Computed values

Calculations on ZnSnN$_2$ (space group P-6m2, No. 187) (-1% [1-100] uniaxial strain) with GGA-PBEsol yield a volume per atom of 12.8 Å³/atom.
Calculations on AlB$_5$P$_6$ (space group P-62m, No. 189) (under 6 GPa pressure) with GFN1-xTB (tight binding) yield a volume per atom of 14.8 Å³/atom.
With DFT-LDA, we obtain for K$_2$Pb$_2$CS (space group P3m1, No. 156) a volume per atom of 25.0 Å³/atom.
With GGA-PBE, we obtain for La$_2$NiLiSb$_4$ (space group P-4m2, No. 115) (under biaxial strain of +1% in the (100) plane) a volume per atom of 25.5 Å³/atom.
Calculations on BaTiF6 (space group P2/m) with r²SCAN yield a volume per atom of 15.2 Å³/atom.
Calculations on LaNi$_2$Sn$_2$ (space group I4/mmm, No. 139) (under 8 GPa pressure) with MACE-MPA-0 (machine-learned potential) yield a volume per atom of 19.7 Å³/atom.
With PET-OMAD-S (machine-learned potential), we obtain for GaAlN$_2$ (space group Pmc2$_1$, No. 26) a volume per atom of 10.9 Å³/atom.
Calculations on Ag (space group C2/m, No. 12) (under biaxial strain of -2.4% in the (001) plane) with EAM (force field) yield a volume per atom of 16.9 Å³/atom. When unstrained Ag (Fm-3m) is measured, the volume is 17.05 Å³/atom (293 K, diffraction).
Calculations on alpha-PbO (space group P4/nmm, No. 129) (under biaxial strain of -1% in the (001) plane) with PBE+D3(BJ) yield a volume per atom of 20.1 Å³/atom. In the lab, unstrained PbO (P4/nmm) shows a volume of 19.83 Å³/atom (295 K, diffraction).
Calculations on BiInS$_2$Te (space group Imm2, No. 44) with PET-OMAD-S (machine-learned potential) yield a volume per atom of 32.9 Å³/atom.
Calculations on anatase TiO$_2$ with r2SCAN+D3(BJ) yield a volume per atom of 11.3 Å³/atom. Experiment gives it a volume of 11.37 Å³/atom (298 K, diffraction).
With PBE+D3(BJ), we obtain for Hf$_2$ZrS$_6$ (space group C2/m, No. 12) a volume per atom of 21.6 Å³/atom.
With GGA-PBE, we obtain for In$_3$GaP$_3$As (space group R3m, No. 160) (under biaxial strain of -1% in the (0001) plane) a volume per atom of 25.6 Å³/atom.
With GGA-PBE, we obtain for SmYFe$_8$B$_2$ (space group P6/mmm, No. 191) a volume per atom of 13.1 Å³/atom.
Calculations on CsCl-type FeCo with GGA-PBE yield a volume per atom of 11.5 Å³/atom. In the lab, it shows a volume of 11.66 Å³/atom (diffraction).
With MACE-MPA-0 (machine-learned potential), we obtain for Sr2RuSnO6 (space group I4/m, #87) (uniaxial strain ∥ [100]: -1.2%) (remark: not the ground state) a volume per atom of 13.2 Å³/atom.
With GGA-PBEsol, we obtain for β-cristobalite SiO2 (space group I-42d) (at 7.5 GPa) (remark: doubtful: it relaxed to a cell whose proportions differ from the given one's by over 8%) a volume per atom of 11.0 Å³/atom. Experiment gives SiO2 (P3221) at ambient pressure a volume of 12.56 Å³/atom (diffraction).
With MACE-MPA-0 (machine-learned potential), we obtain for YFe$_2$B$_2$ (space group I4/mmm, No. 139) (under biaxial strain of -3% in the (100) plane) a volume per atom of 11.9 Å³/atom.
With SevenNet-l3i5 (machine-learned potential), we obtain for CsLaBi$_2$O$_7$ (space group P4/mmm, No. 123) a volume per atom of 18.1 Å³/atom.
With PET-OMat-S (machine-learned potential), we obtain for Mg$_2$GeSiN$_4$ (space group Pc, No. 7) (+0.75% [010] uniaxial strain) a volume per atom of 11.5 Å³/atom.
Calculations on In2GaSb3 (space group Pm) (+1.5% uniaxial strain along [001]) with GGA-PBE yield a volume per atom of 34.6 Å³/atom.
Calculations on Pb$_8$C$_7$Ge (space group P3m1, No. 156) with rev-vdW-DF2 yield a volume per atom of 20.3 Å³/atom.
Calculations on Na$_2$HCl (space group R-3m, No. 166) with r²SCAN yield a volume per atom of 18.3 Å³/atom.
With rigid-ion Morse (force field), we obtain for Mg$_4$SnGeSi$_2$O$_{12}$ (space group P1, No. 1) (under biaxial strain of +2% in the (100) plane) (remark: doubtful: it relaxed to a cell whose proportions differ from the given one's by over 8%) a volume per atom of 12.8 Å³/atom.